{"compound": "Sc2ZrN3", "space_group": "P-3m1", "method": "r2SCAN meta-GGA", "K0 [GPa]": 228}
{"compound": "Sb2Te2Se", "space_group": "P-3m1", "system": "temperature: 300", "method": "r2SCAN+rVV10", "maximum over directions of the lattice thermal conductivity (LTC) at room temperature using r²SCAN with a dispersion correction [W m⁻¹ K⁻¹]": 2.7, "isotropic average of the lattice thermal conductivity tensor at room temperature without isotopic disorder (phonon Boltzmann equation, r2SCAN meta-GGA) [W m⁻¹ K⁻¹]": 2.04, "fractional four-phonon contribution to the inverse lifetime of heat-carrying phonons at room temperature from Boltzmann transport theory at the r2SCAN level [%]": 9.2, "phonon mean-free-path at a normalised accumulated thermal conductivity of 0.5 at room temperature (Peierls–Boltzmann equation, r²SCAN) [nm]": 25.4, "κL along a at room temperature (BTE, r2SCAN) [W m⁻¹ K⁻¹]": 2.73, "b-axis κl at room temperature obtained by solving the BTE with the r²SCAN functional [W m⁻¹ K⁻¹]": 2.73}
{"compound": "TiPd3", "space_group": "P6_3/mmc", "method": "DFT (PBEsol)", "E_form [eV/atom]": -0.7}
{"compound": "δ-AuSn (10-12)", "method": "r2SCAN meta-GGA", "electron work function [eV]": 4.7}
{"compound": "Zn4SeS3", "space_group": "I-42m", "method": "HSE06 hybrid DFT", "calculated smallest direct band-gap energy Eg,dir [eV]": 3.09, "calculated Eg^SOC [eV]": 3.03}
{"compound": "BaLa2PtO5", "space_group": "P4/mbm", "method": "HSE06 hybrid DFT", "calculated Eg [eV]": 3.7}
{"compound": "ordered Mg0.5Zn0.5Te", "space_group": "I-42d", "system": "wavelength: 355, thickness: 2000, diameter: 80, bias: 5, gap: HSE06, bands: semilocal", "method": "AMSET (on r2SCAN's bands)", "μe in the photodiode [cm²/(V s)]": 329.5, "μp in the photodiode [cm²/(V s)]": 39.3}
{"compound": "Al3B4", "space_group": "R-3m", "system": "spin-orbit: if heavy", "method": "isotropic Eliashberg theory in r2SCAN", "isotropic Eliashberg Tc (r2SCAN, SOC-corrected where applicable) [K]": 2.5}
{"compound": "Sc2Hf3Si3C (10-11)", "space_group": "P6_3/mcm", "method": "r2SCAN meta-GGA", "electron work function [eV]": 3.4}
{"compound": "Ga2PSe", "space_group": "P-3m1", "method": "r2SCAN+rVV10", "magnetic moment per atom [Bohr magnetons per atom]": 0.0}
{"compound": "ScZrCoNiAs2", "space_group": "R3m", "method": "r2SCAN meta-GGA", "K0 [GPa]": 144}
{"compound": "nevskite (BiSe)", "space_group": "P-3m1", "method": "r2SCAN+rVV10", "volume per atom [Å³ per atom]": 30, "lab value": "BiSe (Fm-3m): volume = 26.87 Å³/atom (diffraction)"}
{"compound": "AlSiPN4", "space_group": "R-3", "method": "r2SCAN meta-GGA", "magnetic moment per atom [Bohr magnetons per atom]": 0.0}
{"compound": "Ag2AlIrO4", "space_group": "P2/c", "system": "temperature: 300, grain: 50", "method": "Boltzmann equation in PET-MAD, on a structure that the potential relaxed and DFT didn't", "Γ_4ph/Γ_total of heat-carrying modes (300 K, BTE, ML potential) [%]": 15.7, "MLIP-BTE mean free path Λ50 at 50% thermal conductivity accumulation at room temperature [nm]": 66.0, "aa component of the lattice thermal conductivity tensor at room temperature (phonon Boltzmann equation, ML interatomic potential) [W m⁻¹ K⁻¹]": 18.58, "lattice thermal conductivity κb at room temperature from BTE calculations with an ML potential [W m⁻¹ K⁻¹]": 15.52, "phonon thermal conductivity along the c axis at room temperature from the BTE with an ML potential [W m⁻¹ K⁻¹]": 17.08, "orientationally averaged lattice thermal conductivity κ_lat with grain-boundary scattering (d = 50 nm, T = 300 K, ML potential, BTE) [W m⁻¹ K⁻¹]": 7.93}
{"compound": "LuYO2S", "space_group": "P3m1", "method": "HSE06 hybrid DFT", "calculated smallest direct band-gap energy Eg,dir [eV]": 4.31}
{"compound": "Ti2Ta2O9", "space_group": "C2/m", "method": "HSE06 hybrid DFT", "E_form [eV/atom]": -3.1}
{"compound": "ordered BeTe0.25Se0.75 (1 0 2)", "space_group": "I-42m", "method": "r2SCAN+rVV10", "γ_surf [J m⁻²]": 0.6}
{"compound": "chalcopyrite MgGeP2", "method": "HSE06 hybrid DFT", "calculated Eg [eV]": 2.1, "lab value": "MgGeP2 (sphalerite, F-43m): band gap = 2.0 eV"}
{"compound": "ordered Ga2Te1.75Se1.25", "space_group": "P1", "method": "r2SCAN+rVV10", "volume per atom [Å³ per atom]": 29}
{"compound": "NH4K6Na4Tl4Be6AlF30", "space_group": "Cm", "method": "r2SCAN+rVV10", "volume per atom [Å³ per atom]": 13}
{"compound": "Al7O3N5", "space_group": "R3m", "method": "r2SCAN meta-GGA", "modulus of rigidity [GPa]": 122, "Young's modulus (Y) [GPa]": 308}
{"compound": "Cu2CdSiTeSe3", "space_group": "Cm", "method": "HSE06 hybrid DFT", "calculated Eg [eV]": 1.4}
{"compound": "GaAl4P5", "space_group": "Imm2", "method": "HSE06 hybrid DFT", "calculated smallest direct band-gap energy Eg,dir [eV]": 2.31, "calculated Eg^SOC [eV]": 2.25, "density ρ [g cm⁻³]": 2.69, "ΔE vs. competing phases [meV per atom]": 2}
{"compound": "K7GaAs2", "space_group": "C2/m", "method": "r2SCAN meta-GGA", "magnetic moment per atom [Bohr magnetons per atom]": 0.0}